Computed values

formula & space group & system & method & result & lab value \\
\hline
PdNb2Te6 & C2/m & - & r2SCAN+D3(BJ) & cell parameter a 13.66 Å; b lattice parameter 3.572 Å; lattice parameter c 11.22 Å; density 7.205 g/cm³; mean nearest-neighbour distance 2.715 Å; interaxial angle β in the conventional cell 117.1 ° & - \\
MgCr$_{6}$P$_{4}$ & P$\bar{6}$m2 & - & PBEsol & cell parameter a 7.073 Å; lattice parameter c 3.052 Å & - \\
CuInGe$_{2}$O$_{6}$ & R3 & - & r2SCAN & cell parameter a 5.159 Å; lattice parameter c 13.19 Å & - \\
Chevrel-phase Mo$_{3}$S$_{4}$ & - & Br at the S position (BrS) (3-fold site), on 1 of 16 sublattice sites & r2SCAN & cell parameter a 9.337 Å; lattice parameter c 10.80 Å; average distance from the dopant site to its 3 nearest neighbors 2.644 Å; relative change in mean atomic volume 0.444 % & - \\
D0c Pt$_{3}$Al & - & Ga at the Al position (GaAl), on 1 of 8 sublattice sites & r2SCAN & cell parameter a 5.472 Å; lattice parameter c 7.901 Å; average distance from the dopant site to its 12 nearest neighbors 2.772 Å; relative change in mean atomic volume 0.206 % & - \\
Heusler ScCu$_{2}$Ga & - & - & r2SCAN & cell parameter a 6.131 Å & a = 6.158 Å (diffraction) \\
MgVSiO5 & Cc & - & r2SCAN & cell parameter a 6.036 Å; b lattice parameter 8.450 Å; lattice parameter c 7.021 Å & - \\
Al2SnTe & I-42d & Sb substituting for Sn, 1 in 8 & r2SCAN & cell parameter a 6.254 Å; lattice parameter c 12.40 Å; average distance from the dopant site to its 4 nearest neighbors 2.681 Å; relative change in mean atomic volume 0.078 % & - \\